First-principles data

| Formula | Symmetry | Case | Method | Remark | Highest zone-center phonon frequency [cm-1] | measured |
|---|---|---|---|---|---|---|
| ceria (CeO2) | - | +1% biaxial strain in the (111) plane | PBEsol | without LO-TO splitting | 430 | unstrained CeO2 (cubic fluorite, Fm-3m): highest zone-centre phonon 464 cm⁻¹ (ceramic, 300 K, Raman scattering) |
| Fr2AsCl5 | I4mm | +1.5% biaxial strain in the (001) plane, other dimensions held | PBEsol | without LO-TO splitting | 358 | - |